Simulation summary

In experiments on BiZn2VO6 (P-1), the band gap is 2.4 eV (powder, diffuse reflectance). At the r2SCAN meta-GGA level, BiZn2VO6 (P-1, triclinic) shows a computed band gap E_g of 3.02 eV.
At the HSE06 hybrid DFT level, Ag2HgGeTe3S (Cm, monoclinic) shows a computed band gap E_g of 0.73 eV.
Experiment gives PtSe2 (1T, P-3m1) a band gap of 0.62 eV (film, bilayer, scanning tunneling spectroscopy). At the HSE06 hybrid DFT level, 1T-PtSe2 shows a computed band gap E_g of 0.17 eV.
At the HSE06 hybrid DFT level, chalcopyrite NaPN2 (I-42d, tetragonal) shows a computed band gap E_g of 6.18 eV.